Simulation summary

| Formula | Space group | System | Functional | Cell volume per atom [A^3/atom] | expt. |
|---|---|---|---|---|---|
| RuFeCeP2 | I-4m2, No. 119 | - | PBE | 15.4 | - |
| Sn2Ni3Ag3 | P-6m2, No. 187 | - | MACE-MPA-0 (machine-learned potential) | 16.1 | - |
| Ta2NbN3 | Cm | -1% biaxial strain in the (001) plane | SevenNet-0 (machine-learned potential) | 10.9 | - |
| hexagonal close-packed Mg | - | - | vdW-DF-cx | 22.9 | volume = 23.79 Å³/atom (diffraction) |